DFT results

Crystal  Space group  System  observed  Theory  Remark  Result
beryllium copper fluoride BeCuF4  #14  -  -  PBEsol  doubtful  directional harmonic mean hole mass ⟨1/mh*⟩⁻¹ 4.125 m_0
Y-Nb-Ni compound YNb2Ni2  #139  -  -  r2SCAN  -  theoretical electronic band gap 0.00 eV
B7N6As  #160  -  -  r2SCAN  -  lowest ω_opt(Γ) (< 0 if imaginary) 79.87 cm-1
Hg3CdSTe3  #38  -  -  PBEsol  -  atomic volume 31.9 Å3/atom
Cu-Ir-Mg compound Cu2IrMg  #123  -  -  HSE03  without LO-TO splitting  top zone-centre optical mode 315 cm-1
Sc2ZnGa  Fm-3m  -  -  PET-OMat-S (machine-learned potential)  -  atomic volume 18.8 Å3/atom
Au-In compound Au4In3  #139  -  -  r2SCAN  -  ΔEf -0.18 eV atom⁻¹
lanthanum dibromide  #160  under biaxial strain of +1.2% in the (0001) plane  -  HSE06+D3(BJ)  doubtful: the average over energy may be far from the value at the Fermi level itself, and can even change the other way  density of states within about 0.2 eV of the Fermi energy 1.240 states/eV per atom
Ru-Rh-In-Ga compound Ru2Rh4In5Ga  #107  under uniaxial strain of +2% in the [110] direction  -  PET-MAD-S 1.6 (machine-learned potential)  -  strain-induced change in total energy 2.653 meV/atom; stress along the uniaxial loading direction (positive for tension) 2.586 GPa
TaMo2Si2C5  P3m1  -  -  r²SCAN+SOC  -  ΔEf 0.08 eV atom⁻¹
WHfS2Se2  #12  -  -  vdW-DF-cx  doubtful: it includes the strain energy of another functional's geometry  ΔEf -0.94 eV atom⁻¹
LaNi2PC  Cmcm  on the lattice of LaNi2PN  -  PET-MAD-S 1.6 (machine-learned potential)  -  lowest ω_opt(Γ) (< 0 if imaginary) 102.6 cm-1
BaZnGa3  I-4m2  -  -  PET-MAD-S 1.6 (machine-learned potential)  -  lowest ω_opt(Γ) (< 0 if imaginary) 48.43 cm-1
strontium gallium phosphide SrGa2P2  #166  -  -  optB88-vdW  -  ΔEf -0.73 eV atom⁻¹
tantalum tungsten vanadium phosphide TaW2VP4  #187  -  -  HSE06  -  density of states within about 0.2 eV of the Fermi energy 0.394 states/eV per atom
yttrium tungsten oxide Y6WO12  #148  -  formation enthalpy = -3.6515 eV/atom  vdW-DF2  -  ΔEf -3.78 eV atom⁻¹
lead germanide PbGe7  #121  -  -  r2SCAN  -  density 5.981 g/cm3; average nearest-neighbour interatomic distance 2.493 Å; lattice constant a 5.838 Å; c-axis lattice parameter 11.66 Å; Pb-site bond length averaged over the 4 nearest neighbours 2.680 Å
Mg2Cd2SSe3  P3m1  -  -  PBEsol  -  theoretical smallest direct gap 1.225 eV
barium zirconate  #194  -  BaZrO3 (cubic perovskite, Pm-3m): formation enthalpy = -1779 kJ/mol (powder, 298.15 K, bomb calorimetry)  r2SCAN  -  ΔEf -3.53 eV atom⁻¹
SrSO4  I41/amd  -  SrSO4 (celestite, Pnma): thermal conductivity = 1.88 W/(m K) (single crystal, 273 K, crystal orientation unknown)  PBEsol  -  lowest ω_opt(Γ) (< 0 if imaginary) 80.88 cm-1; orientation-averaged phonon thermal conductivity at room temperature 5.779 W/(m·K); lattice thermal conductivity κ⊥ (normal to c) at room temperature 4.315 W/(m·K); c-axis component of the lattice thermal conductivity tensor at room temperature 8.707 W/(m·K); isotopically pure lattice thermal conductivity κ_pure at room temperature, averaged over x, y and z 5.890 W/(m·K)
W-Mn-Fe-Al compound WMnFeAl  #216  under biaxial strain of +2% in the (001) plane  -  HSE06  without LO-TO splitting  top zone-centre optical mode 364 cm-1
PbHg3S3Te  #31  -  -  PBEsol  -  ΔEf -0.21 eV atom⁻¹
LaScCu2  Fm-3m  -  -  HSE06  doubtful  average band velocity magnitude at EF 4.438 10⁵ m/s
Zn-Al compound Zn3Al  #139  -  -  r2SCAN  -  lowest ω_opt(Γ) (< 0 if imaginary) 115.9 cm-1; ab-plane electron-phonon resistivity at room temperature 4.398 micro-ohm cm; c-axis electron-phonon resistivity at room temperature 4.867 micro-ohm cm; EPC constant λ 0.511; conduction-electron mean free path at room temperature 13.79 nm